First-principles data

- LaLiCu2Ni2 (P-3m1, #164), +2% (10-10) biaxial strain: GGA-PBEsol volume 15.4 Å³/atom
- B2 CuTi (Pm-3m): WC volume 14.1 Å³/atom; vs experimental value: CuTi (P4/mmm): volume 14.08 Å³/atom (diffraction)
- Nb3Cr5 (Im-3m, #229): GGA-PBEsol volume 13.6 Å³/atom
- MgBe7S5Se3 (P3m1, #156): GGA-PBEsol volume 16.2 Å³/atom
- TiCl2 (titanium dichloride) (Fmm2, #42), +0.5% (010) biaxial strain: rVV10 volume 19.9 Å³/atom
- ordered Hf0.25Zr1.75N2O (Imm2, #44): HSE06 hybrid DFT volume 17.6 Å³/atom
- HfV2N2 (Immm, #71): r2SCAN meta-GGA volume 11.5 Å³/atom
- ScGeSe3 (Cmc21): rev-vdW-DF2 volume 24.0 Å³/atom
- CH7B3O (P-1, #2): r2SCAN+D3(BJ) volume 9.6 Å³/atom
- In3AlSb4 (Fmm2): r2SCAN meta-GGA volume 33.6 Å³/atom
- CsGaCdCl6 (P312): GGA-PBEsol volume 31.2 Å³/atom
- O (oxygen) (P42/mnm, #136), at 1.5 GPa: rVV10 (remark: doubtful: two programs disagree under rVV10) volume 14.5 Å³/atom
- CoPt6Fe5 (Cmmm, #65), at 10 GPa: GGA-PBEsol volume 12.8 Å³/atom
- ordered InSnSb0.25As0.75 (P-43m, #215): GGA-PBEsol volume 28.7 Å³/atom
- Cs2HI (P4/mbm, #127), -0.5% (001) biaxial strain: r2SCAN meta-GGA volume 42.7 Å³/atom
- CrPd9Ag2 (P4/mmm, #123), (001)-layered antiferromagnetic order: GGA-PBEsol (remark: doubtful: the cell isn't fully relaxed) volume 14.6 Å³/atom
- K2NiF4-type calcium orthogermanate (I4/mmm, #139), ε_[110] = +0.5%, uniaxial: vdW-DF-cx volume 12.0 Å³/atom; vs experimental value: unstrained Ca2GeO4 (Pnma): volume 14.46 Å³/atom (295 K, diffraction)
- ordered In0.4Al0.2Ga0.4P0.8As0.2 (Cm, #8), ε_[100] = -2.4%, uniaxial: PET-OMat-S (machine-learned potential) volume 23.1 Å³/atom
- CuMoSe4 (P-1, #2): BEEF-vdW volume 21.7 Å³/atom
- Li2CaPbCl6 (R3), -3% uniaxial strain along [0001]: HSE06 hybrid DFT volume 24.1 Å³/atom
- YRhH6 (R-3m, #166), ε_[0001] = -3%, uniaxial: r2SCAN meta-GGA volume 8.1 Å³/atom
- PtPd6Ag (P4/mmm, #123): r2SCAN meta-GGA volume 15.3 Å³/atom
- Ca2LaNbO6 (C2/m, #12): GGA-PBEsol volume 14.1 Å³/atom
- HfSSe (P63mc): DFT-LDA volume 22.4 Å³/atom
- RuCuAl3 (I4mm, #107): r2SCAN meta-GGA volume 13.5 Å³/atom
- LaAuO2 (P2/c, #13): r2SCAN meta-GGA volume 18.2 Å³/atom
- ScNbMnFe (P42/mmc), +4.5% biaxial strain in the (001) plane: MS-PBEl volume 15.5 Å³/atom
- Zr2CoNiSi2 (C2/m), -0.75% uniaxial strain along [100]: GGA-PBEsol volume 14.4 Å³/atom
- K2BaIrO5 (Immm, #71), +0.5% (001) biaxial strain: SG4 volume 15.8 Å³/atom
- Co8InGeAl6 (Fmmm, #69): GGA-PBEsol volume 11.8 Å³/atom
- Ba2Zr2S5 (P4/mmm): r2SCAN meta-GGA volume 25.9 Å³/atom
- Cd4HgO5 (C2/m): SevenNet-0 (machine-learned potential) volume 13.9 Å³/atom